First-principles data

According to PBEsol, copper gallium sulfide (CuGaS2) [P3m1] (biaxial ε∥ = -3%, (0001) plane) (remark: doubtful) has a density of states within about 0.2 eV of the Fermi level of 0.082 states/eV per atom and a mean in-plane stress, positive in tension of -4.952 GPa. According to GLLB-SC, barium lead zirconium oxide (BaPbZr2O6) [Amm2] has a mean electron effective mass of 0.86 electron masses. At the r2SCAN level, Mg3Zn2S3Se2 [Cm] shows a volume of 22.6 Å³ per atom. According to LDA, rock-salt scandium arsenide [Fm-3m] has a calculated band gap of 0.00 eV. Experimentally, it has a band gap of 0 eV (metallic, no gap). According to LDA, rhenium iridium copper phosphide (ReIrCu2P6) [R-3] (pressurized to 4 GPa) has a density of states within about 0.2 eV of the Fermi level of 0.446 states/eV per atom. According to PBEsol, TaNb3 [Pm-3n] (on the lattice of TaMo3) has a lowest optical phonon at the zone centre (negative if imaginary) of 87.12 cm⁻¹. According to HSE06, GeSi5C6 [P31m] (biaxial ε∥ = +0.5%, (10-10) plane) has a calculated band gap of 3.23 eV. According to PBE, hafnium titanium nitride (Hf2Ti3N5) [I4/mmm] (+3.6% uniaxial strain parallel to [001]) has a volume of 10.8 Å³ per atom.